{"formula": "SnBiGaSe4", "case": "sheet", "xc": "HSE03", "calculated band gap [eV]": 0.61}
{"formula": "cinnabar-phase CdTe", "case": "(10-10) in-plane biaxial strain of +1.5%", "xc": "PBE", "lattice constant c [Å]": 10.59, "density [g/cm³]": 6.148, "mean distance to the nearest neighbour [Å]": 2.895, "shortest distance from Te to its first shell of neighbours [Å]": 2.894, "longest distance from Te to its first shell of neighbours [Å]": 2.914, "strain normal to the (10-10) plane [%]": -1.473, "experiment": "unstrained CdTe (zincblende, F-43m): density = 5.87 g/cm³"}
{"formula": "Mo2Hf2CN", "sg": "Cmmm, no. 65", "case": "(010) in-plane biaxial strain of +3%", "xc": "PBEsol", "longest distance from Mo to its first shell of neighbours [Å]": 2.155, "strain normal to the (010) plane [%]": -2.407}
{"formula": "GaS", "sg": "P63mc", "case": "+1.12% shear strain between [1-100] and [11-20]", "xc": "PBE+D3(BJ)", "remark": "without LO-TO splitting", "highest zone-center phonon frequency [cm⁻¹]": 358, "experiment": "unstrained GaS (β, P63/mmc): highest zone-centre phonon = 360.7 cm⁻¹ (293 K, A1g, Raman-active modes, Raman scattering)"}
{"formula": "SiO2", "sg": "P6222", "case": "+1.5% uniaxial strain along [1-100], other dimensions held", "xc": "PBE", "mean electron effective mass [electron masses]": 0.52, "experiment": "SiO2 (amorphous): electron mass = 0.5 m_e (film, tunnelling effective mass, thermally grown thin oxide, Fowler-Nordheim tunnelling)"}
{"formula": "A15 PtCr3", "case": "input geometry: Pm-3n", "xc": "PBEsol", "volume [Å³ per atom]": 12.3, "experiment": "volume = 13.03 Å³/atom (diffraction)"}
{"formula": "CGeSi4", "sg": "P3m1, no. 156", "xc": "PET-MAD-S 1.6 (machine-learned potential)", "formation energy [eV per atom]": 0.34}
{"formula": "B2 YRh", "sg": "Pm-3m", "case": "-1.5% uniaxial strain along [001]", "xc": "LDA", "volume [Å³ per atom]": 18.9, "experiment": "unstrained YRh (Pm-3m): volume = 19.77 Å³/atom (diffraction)"}
{"formula": "Zr3GeO8", "sg": "I-42m", "xc": "PBEsol", "volume [Å³ per atom]": 10.9, "experiment": "volume = 10.91 Å³/atom (diffraction)"}
{"formula": "AlB3N4", "sg": "Imm2, no. 44", "xc": "PBE+D3(BJ)", "mean electron effective mass [electron masses]": 0.66}
{"formula": "Ba2BiNbO6", "sg": "Amm2", "xc": "r²SCAN", "calculated band gap [eV]": 0.70, "experiment": "Ba2BiNbO6 (double perovskite, R-3): band gap = 2.8 eV (film, 300 K, UV-vis-NIR absorption)"}
{"formula": "cubic HgTe", "sg": "F-43m, no. 216", "case": "+2.4% [001] uniaxial strain", "xc": "Stillinger-Weber (force field)", "lowest optical phonon at the zone centre (negative if imaginary) [cm⁻¹]": 168.9}
{"formula": "Fe2KAs2", "sg": "I4/mmm, no. 139", "xc": "MACE-MPA-0 (machine-learned potential)", "formation energy [eV per atom]": -0.29}
{"formula": "MgLiBi", "sg": "F-43m", "xc": "SevenNet-0 (machine-learned potential)", "longitudinal speed of sound in a polycrystal [km/s]": 2.722, "transverse speed of sound in a polycrystal [km/s]": 1.068, "elastic Debye temperature [K]": 124.9}
{"formula": "Ga2AsSb", "sg": "R3m, no. 160", "case": "uniaxial [0001] strain of +4.5%, laterally clamped", "xc": "PBEsol", "density of states within about 0.2 eV of the Fermi level [states/eV per atom]": 0.054, "energy relative to the unstrained cell [meV/atom]": 18.10, "uniaxial stress, positive in tension [GPa]": 4.791}
{"formula": "ReMoW2S8", "sg": "Cm, no. 8", "case": "(100) in-plane biaxial strain of -1%", "xc": "GFN1-xTB (tight binding)", "density of states within about 0.4 eV of the Fermi level [states/eV per atom]": 0.248}
{"formula": "SiGe", "sg": "Pmma, no. 51", "case": "(010) in-plane biaxial strain of +3%", "xc": "GFN1-xTB (tight binding)", "energy relative to the unstrained cell [meV/atom]": 17.95, "mean in-plane stress, positive in tension [GPa]": 3.990}
{"formula": "TaS2", "case": "sheet", "xc": "SevenNet-l3i5 (machine-learned potential)", "mean in-plane Young's modulus of the sheet [N/m]": 62.81}
{"formula": "Ni4GeSi3", "sg": "Pm", "case": "+3.38% shear strain between [001] and [100]", "xc": "PBE", "calculated band gap [eV]": 0.00}
{"formula": "Ti2N2O", "sg": "Cc, no. 9", "case": "(001) in-plane biaxial strain of -3.6%", "xc": "PBE", "remark": "doubtful", "hole mass (harmonic mean over directions) [m_e]": 2.107}
{"formula": "VRbF3", "sg": "Pm-3m, no. 221", "xc": "PBE+rVV10L", "largest spin moment on one atom [μB]": 2.633}
{"formula": "ScOH", "sg": "Fddd", "case": "on the lattice of InOH", "xc": "PBE", "mean distance to the nearest neighbour [Å]": 2.074, "mean distance from the Sc site to its 6 nearest neighbours [Å]": 2.132}
{"formula": "NiAs-type AlP", "case": "(0001) in-plane biaxial strain of +1%", "xc": "GFN1-xTB (tight binding)", "energy relative to the unstrained cell [meV/atom]": 1.307, "mean in-plane stress, positive in tension [GPa]": 1.193}
{"formula": "GaAlO3", "sg": "R3c", "case": "-3% uniaxial strain along [0001], other dimensions held", "xc": "PBE", "remark": "without LO-TO splitting", "highest zone-center phonon frequency [cm⁻¹]": 716}
{"formula": "Na6TiVO7", "sg": "Pc", "xc": "r²SCAN", "net magnetic moment [μB per atom]": 0.07}
{"formula": "WMoS2Te2", "sg": "P-6m2, no. 187", "case": "(0001) in-plane biaxial strain of +1.5%", "xc": "optB88-vdW", "remark": "without LO-TO splitting", "highest zone-center phonon frequency [cm⁻¹]": 391}
{"formula": "Sc3InN4", "sg": "R-3m", "case": "+2.4% uniaxial strain along [1-100]", "xc": "PET-OMat-S (machine-learned potential)", "energy relative to the unstrained cell [meV/atom]": 6.433, "uniaxial stress, positive in tension [GPa]": 7.163}
{"formula": "Sb2Se3", "sg": "Pnma, no. 62", "case": "uniaxial [010] strain of +1.5%, laterally clamped", "xc": "LDA", "remark": "doubtful", "mean electron effective mass [electron masses]": 0.24, "experiment": "unstrained Sb2Se3 (Pnma): electron mass = 2.2 m_e"}
{"formula": "Ge3Si3N8", "sg": "Pm, no. 6", "case": "ε_biax = +2% in the (010) plane, all other strains zero", "xc": "PBEsol", "remark": "doubtful", "hole mass (harmonic mean over directions) [m_e]": 6.668, "energy relative to the unstrained cell [meV/atom]": 13.74}
{"formula": "GaInN2", "sg": "P3m1, no. 156", "case": "shear strain of +3.6% between the [0001] and [1-100] directions", "xc": "LDA", "hole mass (harmonic mean over directions) [m_e]": 0.194, "energy relative to the unstrained cell [meV/atom]": 3.337, "shear stress [GPa]": 2.246}
{"formula": "hieratite (K2SiF6)", "xc": "PBE", "volume [Å³ per atom]": 15.8, "experiment": "volume = 14.99 Å³/atom (diffraction)"}
{"formula": "GaSc5YN7", "sg": "Cm, no. 8", "case": "(001) in-plane biaxial strain of +1.6%", "xc": "PET-OMAD-S+D3(BJ) (machine-learned potential)", "energy relative to the unstrained cell [meV/atom]": 7.319, "mean in-plane stress, positive in tension [GPa]": 6.406}